DFT results

BiInCdTe in R3m, rhombohedral by PET-OMat-S (machine-learned potential) => mean atomic volume 39 Å3/atom
PtSnTiS6 in R3, rhombohedral, pressure: 4 GPa by r2SCAN0 => calculated band gap 1.8 eV
Al3GaPSb3 in Pm, monoclinic, in the GaAl3PAs3 lattice by DFT-HSE06 => calculated band gap 0.8 eV
MoPbF6 in R-3, rhombohedral by DFT-HSE06 => largest local spin magnetic moment μ_spin 1.290 μB
Sc4Ba3O9 in R-3, rhombohedral, (11-20) plane strained biaxially by +3% by r2SCAN+rVV10 => mean atomic volume 15 Å3/atom
CdLa3O in Pm-3m by DFT-PBEsol => lowest zone-center optical phonon frequency (negative if imaginary) 70.58 1/cm
Al2GaLuSe6 in R3m, rhombohedral by MACE-MPA-0+D3(BJ) (machine-learned potential) => lowest zone-center optical phonon frequency (negative if imaginary) 19.03 1/cm
GaCuMgSr in R3m, rhombohedral by DFT-HSE06 => calculated band gap 0.0 eV
Y2PdNiAl4 in Amm2, on the lattice of Y2PdAuAl4 by DFT-r2SCAN => D(E) averaged from about 0.2 eV below to about 0.2 eV above E_F 0.469 states/eV per atom
AuMnSc2C in P4/mmm, tetragonal, pressure: 6 GPa by PBEsol+SOC (remark: not the ground state) => calculated band gap 0.0 eV
Rb2TlKH4 in Cmmm, on the lattice of CsRb2KH4 by PET-OMAD-S (machine-learned potential) (remark: without LO-TO splitting) => maximum zone-center phonon frequency (no LO-TO splitting) 739 1/cm
ZrV4W in F-43m, on the lattice of TiV4W by DFT-HSE06 => D(E) averaged from about 0.2 eV below to about 0.2 eV above E_F 1.002 states/eV per atom
Cu2ScYSi2 in Imm2, orthorhombic by DFT-PBEsol => mean atomic volume 17 Å3/atom
Ni3Zr in Fmmm, orthorhombic by r2SCAN+rVV10 => mean atomic volume 13 Å3/atom; vs expt.: Ni3Zr (P63/mmc): volume 13.13 Å³/atom (diffraction)
Mg2Sc6O in Fm-3m by HISS (remark: without LO-TO splitting) => maximum zone-center phonon frequency (no LO-TO splitting) 334 1/cm
Mo2NbC in Cmcm, orthorhombic by DFT-HSE06 => D(E) averaged from about 0.2 eV below to about 0.2 eV above E_F 0.463 states/eV per atom
Cr3VB2 in Fmm2, orthorhombic by DFT-HSE06 => mean atomic volume 9 Å3/atom
Rh2Cl2IBr3 in P1 by rVV10 => ΔE_f -0.8 eV atom⁻¹
Rb2CaMgF6 in Fm-3m by DFT-PBEsol (remark: without LO-TO splitting) => maximum zone-center phonon frequency (no LO-TO splitting) 473 1/cm
Ga2Te5 in I4/m, tetragonal, uniaxially strained by +2.4% along [001] by r2SCAN+D4 => calculated band gap 1.3 eV; vs expt.: Ga2Te5 (I4/m): smallest direct gap 1.36 eV (film, optical absorption corrected for scattering)
MgCu2O3 in Pmmn by DFT-r2SCAN (remark: doubtful: two programs disagree under PBEsol) => nearest-neighbor distance averaged over all atoms 1.928 Å
Ga2Ag2Sc in I4/mmm, tetragonal by DFT-HSE06 => ΔE_f -0.2 eV atom⁻¹
WNiO4 in P2/c, monoclinic, (001)-plane biaxial strain: +2%, cell clamped out of plane by r2SCAN+rVV10 (remark: not the ground state) => magnetic moment 0.3 μ_B/atom
wurtzite AlSb, (0001) plane strained biaxially by -0.75% by DFT-r2SCAN (remark: without LO-TO splitting) => maximum zone-center phonon frequency (no LO-TO splitting) 328 1/cm; vs expt.: unstrained AlSb (F-43m): highest zone-centre phonon 319 cm⁻¹ (infrared reststrahlen reflectivity)
AlInN2 in P3m1, trigonal, uniaxially strained by +1.5% along [0001] by DFT-HSE06 => calculated smallest valence-to-conduction band gap at the same k-point 1.613 eV; vs expt.: Al0.5In0.5N (alloy, wurtzite, P63mc): optical gap 2.56 eV (film, sputtered on sapphire, degenerate n-type 10^20-10^21 cm-3, Burstein-Moss shifted)
RhKSe2 in R3m, rhombohedral by HSE12 => mean atomic volume 23 Å3/atom
GaLuCaSi in Amm2, orthorhombic by HSE03 (remark: doubtful) => mean Fermi speed 3.339 10⁵ m/s
LaInAlGe2 in P3m1 by DFT-PBEsol => electrical resistivity at 300 K 37 uOhm cm
TiAuGa in F-43m by PBEsol on HSE06 bands + SOC => mean mobility of electrons over crystal directions at room temperature 212.3 cm2/V·s, average electron mobility in the strained plane at room temperature 212.3 cm2/V·s, mobility of electrons along the normal to the strained plane at room temperature 212.3 cm2/V·s, orientation-averaged mobility of holes at room temperature 34.32 cm2/V·s, average hole mobility in the strained plane at room temperature 34.32 cm2/V·s, hole mobility perpendicular to the strained plane at room temperature 34.32 cm2/V·s
Mg4KSb3 in P4/mmm, tetragonal by AM05 => calculated band gap 0.7 eV
GaIn2Ag3Pd3Pt3 in Cmm2, orthorhombic by DFT (LDA) => mean atomic volume 16 Å3/atom
Zn2Cd3SSe4 in R3m, rhombohedral by DFT-PBEsol => lowest zone-center optical phonon frequency (negative if imaginary) 25.75 1/cm